- Sn₃PO₄F₃ [No. 146]: HSE06@PBE computed energy band gap 4.82 eV; vs experiment: band gap = 4.31 eV (powder, 295 K, diffuse reflectance)
- TaHfCN [No. 160]: PET-OMAD-S (machine-learned potential) cell volume per atom 11.2 Å^3/atom
- Lu2S3 [R-3c]: rSCAN electron effective mass 0.86 m0
- HfWN₂ [No. 187], -2.4% uniaxial strain along [0001]: r2SCAN density of states within about 0.2 eV of the Fermi energy 0.369 states/eV per atom
- defect chalcopyrite cadmium gallium telluride: PBE (remark: doubtful) static dielectric constant 13.2
- BaZn₂As₂ [No. 62]: LDA cell volume per atom 21.7 Å^3/atom; vs experiment: volume = 23.19 Å³/atom (diffraction)
- CoCuAl₂ [No. 123], at 8 GPa: EAM (force field) cell volume per atom 12.6 Å^3/atom
- CaZnO2 [P3m1], +1% biaxial strain in the (0001) plane: rigid-ion Morse (force field) strain energy Es 1.679 meV per atom, mean biaxial stress (tension positive) 2.360 GPa
- MgZn₃O₄ [No. 156], +1% biaxial strain in the (0001) plane: HSE06@PBE computed smallest valence-to-conduction band gap at the same k-point 2.995 eV; vs experiment: MgZn3O4 (alloy, P63mc): band gap = 3.83 eV (film, optical absorption)
- Ca₃SeTe₂ [No. 187]: PBE mh* (harmonic average over directions) 0.463 m0, VRH shear modulus G 22.65 GPa, aggregate Young's modulus Y (VRH) 57.04 GPa, elastic constant C11 67.32 GPa, elastic constant C12 24.82 GPa
- SnSiO4 [P2], +2% uniaxial strain along [010]: r2SCAN mh* (harmonic average over directions) 4.902 m0, strain energy Es 0.326 meV per atom, σ_uniaxial (tensile > 0) 0.699 GPa
- Fe₂Co₃Ni₃ [No. 115], +2.25% biaxial strain in the (001) plane: PBEsol unit cell dimension a 3.582 Å, cell length c 6.697 Å, ρ_calc 8.976 g/cm3, mean NN distance 2.444 Å, distance from nickel to the closest atom in its first coordination shell 2.445 Å, longest Ni–neighbour distance in the first coordination sphere 2.533 Å